Simulation summary

formula & symmetry & case & functional & volume [Å^3/atom] & measured \\
\hline
BeZnS$_2$ & P3m1 & under uniaxial strain of +2% in the [0001] direction & WC & 16.9 & - \\
C15 HfW$_2$ & Fd$\bar{3}$m & under uniaxial strain of -0.5% in the [111] direction & DFT (PBE) & 18.4 & unstrained HfW2 (Fd-3m): volume = 18.23 Å³/atom (diffraction) \\
ordered Al$_{0.5}$In$_{0.5}$Sb & P$\bar{4}$m2 & - & DFT (PBEsol) & 31.8 & - \\
KSe$_3$Br & R3m & - & DFT (PBEsol) & 32.9 & - \\
LiAlSi & F$\bar{4}$3m & - & AM05 & 17.3 & volume = 17.38 Å³/atom (diffraction) \\
AlB2-type HfB$_2$ & - & under uniaxial strain of -2.4% in the [0001] direction & PET-OMAD-S (machine-learned potential) & 9.6 & unstrained HfB2 (P6/mmm): volume = 9.90 Å³/atom (diffraction) \\
wurtzite ZnO & P6$_3$mc & (0001) biaxial strain, ε = +1% & DFT (PBEsol) & 11.9 & unstrained ZnO (P63mc): volume = 11.90 Å³/atom (293 K, diffraction) \\
ordered AlAs$_{0.5}$P$_{0.5}$ & P$\bar{4}$m2 & periodic 4/4 multilayer & GFN1-xTB (tight binding) & 21.5 & - \\
ordered Ge$_{0.5}$Si$_{0.5}$C & R3m & (0001) biaxial strain, ε = +2% & GFN1-xTB (tight binding) & 12.6 & - \\
calcite-type AlBO$_3$ & - & - & DFT (PBEsol) & 7.9 & volume = 7.91 Å³/atom (diffraction) \\
ordered Mg$_{0.75}$Zn$_{0.25}$Se & Cm & - & PBE+D3 & 25.7 & - \\
cubic BaF2 & Fm-3m & at 8 GPa & PET-OMAD-S (machine-learned potential) & 17.5 & BaF2 (Fm-3m) at ambient pressure: volume = 19.86 Å³/atom (diffraction) \\
cubic Laves phase HfMo$_2$ & - & - & PET-OMat-S (machine-learned potential) & 18.1 & volume = 18.13 Å³/atom (diffraction) \\
B2 ScRh & - & - & PET-OMAD-S (machine-learned potential) & 16.1 & volume = 16.45 Å³/atom (diffraction) \\
zinc-blende InP & F-43m & +1.2% uniaxial strain along [110] & PET-MAD-S 1.6 (machine-learned potential) & 25.8 & unstrained InP (F-43m): volume = 25.27 Å³/atom (diffraction) \\
C & R$\bar{3}$m & under an applied pressure of 1 GPa & rev-vdW-DF2 & 8.7 & C (Fd-3m) at ambient pressure: volume = 5.67 Å³/atom (diffraction) \\